Calculated properties

hexagonal yttrium disilicide in No. 191; GGA-PBE; cell volume per atom: 19 Å3/atom [measured: volume = 17.71 Å³/atom (diffraction)]
B3 beryllium selenide, +2% uniaxial deformation along [110], cell otherwise fixed; GW (G0W0 from PBEsol); calculated energy band gap: 3.6 eV [measured: unstrained BeSe (adamantine, F-43m): band gap = 4.3 eV (300 K)]